Simulation summary

monoclinic TaRb3CO8 (space group Cm) by HSE06+BSE => lowest direct exciton binding energy 3.919 eV
rhombohedral C3H12BN (space group R3m) by rVV10 (remark: doubtful) => directionally averaged hole effective mass (harmonic mean) 3.327 m0
A15 PtNb3 (space group Pm-3n) by LDA => average volume per atom 16.6 Å^3/atom; vs lab value: volume = 17.13 Å³/atom (diffraction)
tetragonal ordered Ga0.8Al0.2As (space group I-4), (001) biaxial strain, ε = +1.5% by GGA-PBEsol => electron band mass 0.03 m0
tetragonal WVGe (space group P4/nmm) by LDA (remark: doubtful: it includes the strain energy of another functional's geometry) => formation enthalpy 0.00 eV per atom
orthorhombic CO2 (space group Pbcn) by r²SCAN => calculated VBM–CBM gap 7.24 eV
orthorhombic HfBa2OS3 (space group Immm), (001) biaxial strain, ε = -1% by vdW-DF-cx => average volume per atom 23.4 Å^3/atom
HfZrSnS6 (space group R-3) by r2SCAN+D3(BJ) => directionally averaged hole effective mass (harmonic mean) 0.890 m0
monoclinic O (space group C2/m), under 4.5 GPa by RS-DDH => calculated VBM–CBM gap 1.90 eV
anti-B-sesquioxide-type Mg3N2 (space group C2/m) by SOGGA11 => calculated minimum direct band gap 1.884 eV; vs lab value: Mg3N2 (Ia-3): band gap = 2.8 eV
orthorhombic Ni2Se3 (space group Cmcm) by r2SCAN+rVV10 => electron band mass 0.49 m0
trigonal GaIn3N3Sb (space group P3m1) by GFN1-xTB (tight binding) (remark: doubtful: this method may have relaxed the cell to another structure than the given one) => average volume per atom 17.2 Å^3/atom